* karrooite (magnesium dititanate) (space group Cmcm, orthorhombic): r2SCAN atomic volume 11.3 A^3/atom [measured: volume = 11.37 Å³/atom (diffraction)]
* MgZnO2 (space group P4/mmm), -1% uniaxial strain along [110]: SCAN+rVV10 E(ε) − E(0) 0.777 meV atom⁻¹, uniaxial stress (+ tensile, − compressive) -2.603 GPa
* ordered AlP0.125As0.375Sb0.5 (space group R3m, rhombohedral): LDA (remark: doubtful: it includes the strain energy of another functional's geometry) formation energy per atom -0.27 eV atom⁻¹
* Pt-Ga compound Pt7Ga (space group Fm-3m, cubic): r2SCAN+SOC atomic volume 15.1 A^3/atom
* TaPtS3Se (space group P3m1, trigonal): RPA@r2SCAN formation energy per atom -0.74 eV atom⁻¹
* ZnCdS2 (space group P-4m2): r2SCAN maximum zone-centre vibrational frequency of the computational cell 308.2 cm^-1, alloy formation enthalpy from the F-43m parent compounds ZnS and CdS 18.23 meV atom⁻¹
* Au3NbSe2STe (space group Cm, monoclinic): revTPSS electron effective mass m* 0.26 m₀
* La2ZnCu3 (space group Pmm2): HSE06 DOS near EF (about ±0.2 eV) 0.612 states/eV per atom
* strontium nickel silicide (SrNiSi2) (space group C2/m, monoclinic): r2SCAN+rVV10 computed band-gap energy 0.00 eV
* low-temperature orthorhombic NaCN (space group Pmmn): M06-HF computed band-gap energy 13.52 eV
* dilanthanum triselenide (La2Se3) (space group R-3c, rhombohedral): SOGGA static dielectric constant κ 16.9
* GaAlAsBi (space group R3m, rhombohedral): HSE06 computed band-gap energy 0.00 eV